DFT results

SevenNet-l3i5 (machine-learned potential) run on GaInZnSe3Te (P1) (remark: without LO-TO splitting) finished: maximum zone-center phonon frequency (no LO-TO splitting) = 221 cm⁻¹
rVV10 run on Ta2Se (P4/nmm), -1.6% uniaxial strain along [110] (remark: without LO-TO splitting) finished: maximum zone-center phonon frequency (no LO-TO splitting) = 201 cm⁻¹
HSE06 hybrid DFT run on K4H2ClBr (P2/m), -3% biaxial strain in the (001) plane (remark: without LO-TO splitting) finished: maximum zone-center phonon frequency (no LO-TO splitting) = 642 cm⁻¹
MACE-MPA-0 (machine-learned potential) run on Sr2Au3Ge (R-3m) (remark: without LO-TO splitting) finished: maximum zone-center phonon frequency (no LO-TO splitting) = 119 cm⁻¹
DFT (PBEsol) run on MgCd3Te4 (P-4m2) (remark: without LO-TO splitting) finished: maximum zone-center phonon frequency (no LO-TO splitting) = 265 cm⁻¹
SevenNet-0 (machine-learned potential) run on TiCdBaSe4 (P4/nbm) (remark: without LO-TO splitting) finished: maximum zone-center phonon frequency (no LO-TO splitting) = 309 cm⁻¹
DFT (PBEsol) run on Mg2BN2Br (C2/c) (remark: without LO-TO splitting) finished: maximum zone-center phonon frequency (no LO-TO splitting) = 1733 cm⁻¹
PET-OMAD-S+D3(BJ) (machine-learned potential) run on TiZrHfS6 (Cm), +1.2% uniaxial strain along [010] (remark: without LO-TO splitting) finished: maximum zone-center phonon frequency (no LO-TO splitting) = 352 cm⁻¹
DFT (PBEsol) run on Pt5Ta (Cmmm), at 2 GPa (remark: without LO-TO splitting) finished: maximum zone-center phonon frequency (no LO-TO splitting) = 185 cm⁻¹
DFT (PBEsol) run on RuSi2 (I4/mcm) (remark: without LO-TO splitting) finished: maximum zone-center phonon frequency (no LO-TO splitting) = 422 cm⁻¹
PET-MAD-S 1.6 (machine-learned potential) run on Ti2MoC2Si (P-6m2) (remark: without LO-TO splitting) finished: maximum zone-center phonon frequency (no LO-TO splitting) = 642 cm⁻¹
HSE06 hybrid DFT run on Y3Au2In (P4/mmm) (remark: without LO-TO splitting) finished: maximum zone-center phonon frequency (no LO-TO splitting) = 170 cm⁻¹
DFT (PBEsol) run on K4IClBr2 (I-4), +2.25% biaxial strain in the (001) plane (remark: without LO-TO splitting) finished: maximum zone-center phonon frequency (no LO-TO splitting) = 149 cm⁻¹
DFT (PBEsol) run on WTa2V3C6 (P4mm) (remark: without LO-TO splitting) finished: maximum zone-center phonon frequency (no LO-TO splitting) = 761 cm⁻¹
HSE06 hybrid DFT run on InTeS (Cmcm), at 4.5 GPa (remark: without LO-TO splitting) finished: maximum zone-center phonon frequency (no LO-TO splitting) = 269 cm⁻¹
PET-OMAD-S (machine-learned potential) run on RhLaGe3 (I4mm) (remark: without LO-TO splitting) finished: maximum zone-center phonon frequency (no LO-TO splitting) = 260 cm⁻¹ [experiment: highest zone-centre phonon 267.1 cm⁻¹ (body-centred tetragonal, non-centrosymmetric, single crystal, 10 K, Raman scattering)]